DFT results

formula	space group	case	functional	result	lab value
δ-TiH2	-	-	DFT (LDA)	density of states within about 0.2 eV of the Fermi energy 0.554 states/eV per atom; average electron speed at the Fermi level 1.974 10⁵ m/s	-
NbCo2Al	P4/mmm	on the lattice of NbRu2Al	DFT (LDA)	density of states within about 0.2 eV of the Fermi energy 1.060 states/eV per atom; average electron speed at the Fermi level 2.031 10⁵ m/s; spin polarisation near the Fermi level 11.93 %; largest local magnetic moment (spin contribution) 0.731 μ_B	unstrained NbCo2Al (Fm-3m): ordered moment = 0.67 μB (for Co)
Pt	-	biaxial ε∥ = -3%, (001) plane	DFT (LDA)	density of states within about 0.2 eV of the Fermi energy 1.715 states/eV per atom; average electron speed at the Fermi level 4.350 10⁵ m/s; free-carrier plasma energy averaged over all directions 9.104 eV; free-carrier plasma energy in the ab plane 9.203 eV; c-axis unscreened plasma energy 8.903 eV; direction-averaged ρλ 3.497 10⁻¹⁶ Ω m²	unstrained Pt (Fm-3m): plasma energy = 6.6 eV (300 K, infrared Drude fit), plasma energy = 5.15 eV (Drude fit by eye to infrared optical constants); unstrained Pt (fcc, Fm-3m): plasma energy = 5.15 eV (optical)
α-Pt2Si	-	biaxial ε∥ = +1.5%, (001) plane	PW91	density of states within about 0.2 eV of the Fermi energy 0.340 states/eV per atom; average electron speed at the Fermi level 7.902 10⁵ m/s	-
hexagonal Pd3Cu3Sn2	P-6m2, No. 187	-	WC	density of states within about 0.2 eV of the Fermi energy 0.408 states/eV per atom	-
B1 YS	-	-	DFT (r2SCAN)	density of states within about 0.2 eV of the Fermi energy 0.437 states/eV per atom; average electron speed at the Fermi level 9.140 10⁵ m/s; free-carrier plasma energy averaged over all directions 6.886 eV; direction-averaged ρλ 9.954 10⁻¹⁶ Ω m²	-
BV2	P-3m1	on the lattice of CV2	LDA (VWN)	density of states within about 0.2 eV of the Fermi energy 0.682 states/eV per atom; average electron speed at the Fermi level 3.373 10⁵ m/s	-
cubic Mo3Si	Pm-3n, No. 223	in the unit cell of V3Si	DFT (LDA)	density of states within about 0.2 eV of the Fermi energy 0.425 states/eV per atom	-
TaSiC2	P-6m2	-	DFT (r2SCAN)	density of states within about 0.2 eV of the Fermi energy 0.393 states/eV per atom; free-carrier plasma energy averaged over all directions 6.266 eV; free-carrier plasma energy in the ab plane 6.216 eV; c-axis unscreened plasma energy 6.366 eV; direction-averaged ρλ 8.957 10⁻¹⁶ Ω m²; basal-plane ρλ 9.102 10⁻¹⁶ Ω m²	-
rhombohedral AgInSn	R3m, No. 160	-	r²SCAN+SOC	density of states within about 0.2 eV of the Fermi energy 0.428 states/eV per atom; average electron speed at the Fermi level 10.51 10⁵ m/s	-
purple gold (AuAl2)	-	at a pressure of 5 GPa	DFT (r2SCAN)	density of states within about 0.2 eV of the Fermi energy 0.288 states/eV per atom; average electron speed at the Fermi level 11.26 10⁵ m/s; free-carrier plasma energy averaged over all directions 7.787 eV; direction-averaged ρλ 10.00 10⁻¹⁶ Ω m²	-
tetragonal CuAl3	I4/mmm, No. 139	-	vdW-DF-cx	density of states within about 0.2 eV of the Fermi energy 0.335 states/eV per atom; average electron speed at the Fermi level 12.79 10⁵ m/s	-